r2SCAN+D3(BJ) run on SnTe8Ti4 (space group R-3m), C_i^{0}, vs. pure elements, 26 atoms/cell (remark: doubtful: it includes the strain energy of another functional's geometry) finished: formation enthalpy = 1.00 eV
r2SCAN+SOC run on InSe4Sn3 (space group P4/mmm), Vac_Se^{0} (next to 4 In and 2 Sn), supercell of 32 atoms finished: density of states N(E) averaged over approximately EF ± 0.4 eV = 0.203 states/eV per atom
DFT-PBEsol run on NiSiTa (space group P-62m), As_Si (next to 3 Ni and 6 Ta), As doping level: 11.1% finished: density of states N(E) averaged over approximately EF ± 0.4 eV = 0.698 states/eV per atom
DFT-PBEsol run on Cl6K2S (space group C2/m) (remark: without LO-TO splitting) finished: highest optical phonon frequency at Γ = 357 cm-1
DFT-r2SCAN run on CdCsF5KRb (space group Imm2) finished: compression modulus = 38 GPa
TM run on CoFe5Ni2 (space group P2/m), widely separated impurity pair finished: density of states N(E) averaged over approximately EF ± 0.4 eV = 0.818 states/eV per atom, near-EF spin polarization = -54.83 %, net magnetic moment of the simulation cell (spin only) = 32.85 μ_B, max. atomic spin moment ms = 2.668 μ_B
DFT-r2SCAN run on SbScSr (100) (space group P4/nmm), 9.0 Å thin film finished: average nearest-neighbour interatomic distance = 3.111 angstrom, slab thickness d between the centres of the outermost atoms = 7.294 angstrom, shortest interatomic distance = 2.899 angstrom
DFT-PBEsol run on Hf5Pd3 (space group P4/mmm) finished: density of states N(E) averaged over approximately EF ± 0.2 eV = 0.814 states/eV per atom, shear modulus (VRH average) = 50.63 GPa, Hill-averaged Young's modulus = 136.3 GPa, elastic modulus C11 = 205.5 GPa, elastic modulus C12 = 100.8 GPa, elastic modulus C13 = 132.4 GPa
DFT-PBEsol run on AuIn6Pd5 (001) (space group P2/m), 20.9 Å thin film finished: workfunction = 4.57 eV
DFT-HSE06 run on Ni2P2Tb (space group I4/mmm) finished: density of states N(E) averaged over approximately EF ± 0.2 eV = 0.208 states/eV per atom, near-EF spin polarization = 4.05 %, max. atomic spin moment ms = 6.048 μ_B
DFT-r2SCAN run on δ′-dititanium nitride, W_Ti, on 1 of 20 sublattice sites finished: density of states N(E) averaged over approximately EF ± 0.4 eV = 0.481 states/eV per atom
HSE12s+SOC run on trisodium bismuthide (10-10) (space group P-3c1), 13.5 Å thin film finished: calculated energy gap = 0.00 eV; vs experiment: Na3Bi (monolayer (single triple layer), (001) oriented, P63/mmc): band gap 0.44 eV (monolayer, film, 5 K, scanning tunnelling spectroscopy)
DFT-r2SCAN run on HfInIr2 (100) (space group I4/mmm), 6.4 Å thin film finished: calculated energy gap = 0.00 eV
DFT-r2SCAN run on CdSbO2Cl (space group P21/m), (110) surface, 13.2 Å film finished: surface energy per unit area = 0.43 J m-2
DFT-PBEsol run on VPt3S2Se6, Rh substituting for Pt (site 3 of 3) in a sheet, 11.1% Rh finished: ionization potential = 5.09 eV
DFT-r2SCAN run on Cs2NbSBr5 (space group I4mm), neutral Cs vacancy, 36-atom cell finished: average outward relaxation of the first-neighbor shell around the defect = 0.018 angstrom, maximum host-atom displacement = 0.070 angstrom
MACE-MPA-0+D3(BJ) (machine-learned potential) run on CdSSe2Zn2 (space group I-4m2), Br_Se, on 1 of 10 sublattice sites finished: ΔE_sub = 0.01 eV
DFT-PBEsol run on BaAl2O4 (space group P6322) finished: atomic volume = 14.8 Å3/atom; vs experiment: volume 14.88 Å³/atom (diffraction)
MACE-MPA-0 (machine-learned potential) run on HfNbMn2 (space group P4/mmm) finished: E_f = -0.18 eV/atom
DFT-PBEsol run on NTiW (110) (space group I41md), 7.4 Å thin film finished: surface energy per unit area = 3.19 J m-2
rVV10 run on TaMo4S10 (space group Cm), sheet, 2 layers finished: energy of cleavage = 0.51 J m-2
DFT-HSE06 run on Mg2Sc2Ag3 (space group R-3m), W substituting for Sc, 1 in 8 finished: density of states N(E) averaged over approximately EF ± 0.4 eV = 0.483 states/eV per atom
vdW-DF3-opt1 run on GeSbSe (space group C2/m), sheet, 2-layer stack finished: ionization potential = 4.67 eV
HISS run on Cr2MnO8Te (space group Cmmm) (remark: not the ground state) finished: max. atomic spin moment ms = 2.859 μ_B
DFT-PBEsol run on In2IrLa (space group Cmcm) finished: density of states N(E) averaged over approximately EF ± 0.2 eV = 0.520 states/eV per atom
DFT-HSE06 run on Al3GaIn2N6 (space group R3), S_N (site 2 of 4), on 1 of 24 sublattice sites finished: calculated largest spacing between adjacent energy levels near the Fermi level = 2.489 eV, calculated HOMO-LUMO gap = 0.000 eV
r2SCAN+SOC run on GaLaPd2 (space group R-3m) finished: E_f = -0.87 eV/atom
DFT-r2SCAN run on Cu2LaSbSn, (110) film, ~9 Å thick ({100} of the parent tetragonal lattice), outermost Cu replaced by Ag finished: workfunction = 3.92 eV
PET-OMAD-S (machine-learned potential) run on AlCu12Ge3 (space group Im-3m) finished: compression modulus = 127 GPa
DFT-PBEsol run on Zr2AuAl2 (space group P4/mbm), Pd substituting for Au, 1 in 8 finished: ΔE_sub = -0.21 eV
DFT-HSE06 run on S2Sc3Se (space group Immm) finished: density of states N(E) averaged over approximately EF ± 0.2 eV = 0.435 states/eV per atom
DFT-PBEsol run on BiO14Sb7 (space group P1) finished: average electron effective mass = 0.85 m0